| Crystal | Space group | System | Theory | Atomic volume [Å³ per atom] | expt. |
|---|---|---|---|---|---|
| titanium(IV) oxide | P3_121, no. 152 | +1% axial strain in the [0001] direction | WC | 19.5 | unstrained TiO2 (P42/mnm): volume = 10.38 Å³/atom (diffraction) |
| LiNbP2 | R-3m, no. 166 | - | PET-MAD-S 1.6 (machine-learned potential) | 17.0 | - |
| Al4CoPt | I422, no. 97 | - | RPBE | 15.5 | - |
| Al7MoRh3W | P312, no. 149 | - | r²SCAN | 14.6 | - |
| cubic perovskite NbO3Sr | - | -1% axial strain in the [110] direction | PET-OMAD-S (machine-learned potential) | 13.0 | unstrained NbO3Sr (Pnma): volume = 13.07 Å³/atom (diffraction) |
| Hg2SSe | Amm2, no. 38 | - | rev-vdW-DF2 | 23.7 | - |
| AlCo2Cu | P4/mmm, no. 123 | - | PET-OMat-S (machine-learned potential) | 11.4 | - |
| elemental bismuth-V | - | - | SCAN | 30.3 | Bi (R-3m): volume = 35.38 Å³/atom (diffraction) |
| Ge5Si | P3m1, no. 156 | P = 1 GPa | GGA-PBEsol | 22.1 | - |
| beta-moly disilicide | P6_222, no. 180 | biaxial ε_∥ = +3.6%, (0001) plane | PET-OMAD-S (machine-learned potential) | 13.8 | unstrained MoSi2 (I4/mmm): volume = 13.42 Å³/atom (diffraction) |
| C5Ge | P3m1, no. 156 | - | r²SCAN | 7.7 | - |
| LiCrGeO4 | Pnma | - | PBE+U | 10.6 | - |
| Ta2Si4C5Ge | P3m1 | - | rev-vdW-DF2 | 12.6 | - |
| Ta2O5 | Cmmm | - | SevenNet-0+D3(BJ) (machine-learned potential) | 14.0 | Ta2O5 (Pmmm): volume = 12.73 Å³/atom (diffraction) |
| Ir2RuSi6 | I4/mmm, no. 139 | - | GGA-PBEsol | 15.2 | - |
| Co3Ni2Si10 | C2/m, no. 12 | +2% axial strain in the [010] direction | GFN1-xTB (tight binding) | 14.1 | - |